Formula & Symmetry & System & Functional & Remark & Result & expt. \\
\hline
tetragonal In4Ga3AlSe8 & P-42m, #111 & - & HSE06 & - & density of states within about 0.4 eV of the Fermi level 0.100 states/eV per atom & - \\
orthorhombic ScIn3AlN5 & Imm2, #44 & (100) surface, 5.1 Å film & HSE06 & doubtful: the cell's symmetry or starting geometry may have kept it from a lower structure & ionization energy 4.7 eV & - \\
rhombohedral Ti2In2N & R-3m, #166 & (10-11) surface, 5.4 Å film & PBEsol & - & density of states within about 0.2 eV of the Fermi level 1.000 states/eV per atom & - \\
2H-TaSe2 & P6_3/mmc, #194 & platinum substitutional on tantalum, 1 in 8 & r2SCAN+rVV10 & doubtful: it includes the strain energy of another functional's geometry & substitution energy 1.9 eV & - \\
monoclinic Zn2SiF8 & C2/m, #12 & (100) surface, 8.7 Å film & HSE06 & - & ionization energy 9.9 eV & - \\
Y2Rh2Au & P4/mbm & (101) surface, 10.1 Å film & PBEsol & - & surface energy 1.5 J/m2 & - \\
CaInN & P4/nmm & - & PET-OMat-S (machine-learned potential) & - & volume 19 Å³/atom & - \\
TiAl3 & I4/mmm & Mg substituting for Ti (site 1 of 2), 12.5% Mg & HISS & - & density of states within about 0.4 eV of the Fermi level 0.271 states/eV per atom & - \\
NiCu2Al2 & - & (0001)-oriented film, about 10 Å thick (on the ordered crystal's own axes), with In for the outermost Al & WC & - & density of states within about 0.2 eV of the Fermi level 0.608 states/eV per atom & - \\
tetragonal CaFe2SiP & I4mm, #107 & - & PBEsol+DMFT & - & largest lasting moment of a d shell in the paramagnet 0.316 μB; largest instantaneous moment of a d shell 1.677 μB; mass enhancement of the quasiparticles 1.415 & - \\
tetragonal Fr2MgF4 & I4/mmm, #139 & (100) surface, 6.3 Å film & HSE06 & - & surface energy 0.3 J/m2 & - \\
hexagonal LuRe2 & P6_3/mmc, #194 & - & r²SCAN & - & formation energy -0.3 eV/atom & - \\
orthorhombic Pb5SSe2Te2 & Imm2, #44 & - & PBEsol & - & formation energy -0.4 eV/atom & - \\
tetragonal MgLaSn & P4/nmm, #129 & - & mBEEF & - & density of states within about 0.4 eV of the Fermi level 0.720 states/eV per atom & - \\
tetragonal V5Al3 & I4/mmm, #139 & - & PET-OMAD-S (machine-learned potential) & - & volume 14 Å³/atom & - \\
orthorhombic Cu3AsS4 & Pmn2_1, #31 & iron substitutional on copper (site 1 of 2), 1 in 12 & r²SCAN & - & lattice constant a 7.405 Å; lattice constant b 6.428 Å; lattice constant c 6.149 Å; mean distance from the doped site to its 4 nearest neighbours 2.274 Å; change in volume per atom 1.093 % & - \\
trigonal HfTi4Te10 & P-3m1, #164 & - & HISS & - & density of states within about 0.4 eV of the Fermi level 0.255 states/eV per atom & - \\
Pt4S3Se5 & - & nitrogen substitutional on selenium (site 4 of 5) in a sheet, 6.67% N & r²SCAN & doubtful & work function 5.4 eV & - \\
Sn2HgBi2 & P-1 & - & r2SCAN-L & - & calculated band gap 0.0 eV & - \\
monoclinic ZnHg3Se4 & Cm, #8 & - & MACE-MPA-0 (machine-learned potential) & - & formation energy -0.3 eV/atom & - \\
tetragonal Cs2CuAuCl6 & I4/mmm, #139 & selenium substitutional on chlorine (next to 1 Au), 1 in 18 & PBEsol & - & net spin moment of the cell 1 μB; largest spin moment on one atom 0.496 μB & - \\
Hf5In3 & P63/mcm & - & PBEsol & - & density of states within about 0.4 eV of the Fermi level 0.859 states/eV per atom & - \\
monoclinic Ti3VB4 & Cm, #8 & - & PBEsol & doubtful: it relaxed to a cell whose proportions differ from the given one's by over 8% & calculated band gap 0.0 eV & - \\
monoclinic TaPt2S2Se4 & Cm, #8 & neutral sulfur vacancy (next to 2 Pt and 1 Ta), 27-atom cell, from the pure elements & HSE06+D3(BJ) & doubtful: it includes the strain energy of another functional's geometry & formation energy 2.2 eV & - \\
Co5Pt2 & C2/m & (001) surface, 11.4 Å film & PBEsol & - & mean distance to the nearest neighbour 2.441 Å; distance between the film's outermost nuclei 10.05 Å; shortest distance between two atoms 2.350 Å & - \\
tetragonal HfTi4C5 & I4/m, #87 & (001) surface, 8.7 Å film & r²SCAN & - & mean distance to the nearest neighbour 2.132 Å; distance between the film's outermost nuclei 6.660 Å; shortest distance between two atoms 2.092 Å & - \\
monoclinic Au3Ag2Sn2 & C2/m, #12 & (001) surface, 12.7 Å film & TASK & - & work function 4.3 eV & - \\
hexagonal BaAuSn & P-6m2, #187 & - & PBEsol & - & lowest optical phonon at the zone centre (negative if imaginary) 73.02 cm⁻¹ & - \\
trigonal CoAl & P3m1, #156 & - & MS-PBEl & - & density of states within about 0.4 eV of the Fermi level 0.572 states/eV per atom; spin polarisation near the Fermi level -31.41 %; largest spin moment on one atom 1.937 μB & - \\
rhombohedral Hf2Zr3C2N3 & R3m, #160 & boron substitutional on carbon (next to 3 Hf and 3 Zr), 1 in 8 & r2SCAN+SOC & - & density of states within about 0.4 eV of the Fermi level 0.220 states/eV per atom & - \\
hexagonal BaIrO3 & P6_3mc, #186 & - & r²SCAN & - & volume 15 Å³/atom & BaIrO3 (Pm-3m): volume = 13.79 Å³/atom (diffraction) \\
Hf3TaS7Se & P3m1 & neutral Hf vacancy (site 3 of 3), 36-atom cell & HSE06+D3(BJ) & - & density of states within about 0.4 eV of the Fermi level 0.215 states/eV per atom & - \\